Calculated properties

MS2 run on Sr₅PbSe₆ (P3̄1m, no. 162) finished: ΔH_f = -1.8 eV/atom
MACE-MPA-0 (machine-learned potential) run on Mn₂Ir₄GaAl (P4/mmm, no. 123) finished: lowest optical phonon frequency at Γ (imaginary shown as negative) = 83.83 cm⁻¹
SCAN run on Heusler NbCo₂Al finished: magnetic moment per atom = 0.5 Bohr magnetons per atom; vs experiment: saturation moment per atom = 0.3375 μB
WC run on Si₂CSn (Ama2, no. 40) finished: D(E) averaged from about 0.2 eV below to about 0.2 eV above E_F = 0.302 states/eV per atom